Computed values

crystal; space group; system; functional; calculated bandgap energy [eV]; experimental value
SiSn; P63mc; at 8 GPa; HSE06@PBE; 0.94; -
PbZnTe2; P-4m2, No. 115; -; GW (G₀W₀@PBE); 0.69; -
spinel cadmium aluminum sulfide; -; -; HSE06@PBE; 3.49; CdAl2S4 (I-4): band gap = 3.94 eV (single crystal, 85 K, transmittance and reflectance)
ordered CsCl0.6Br0.4; Immm, No. 71; -; optB88-vdW; 4.42; -
ordered AlP0.5As0.5; R3m, No. 160; biaxially strained by +0.5% in the (0001) plane; PBE0@PBE; 2.73; -
Pt2Co3Si10; R-3m; -; r²SCAN; 0.00; -
ordered Sn0.125Ge0.875S0.125Se0.875; Pm, No. 6; uniaxially strained by +1.5% along [001]; HSE06@PBE; 1.10; -
elemental selenium; P3_121, No. 152; biaxially strained by +1% in the (0001) plane; HSE; 1.21; unstrained Se (gray, helical chains, P3121): band gap = 1.84 eV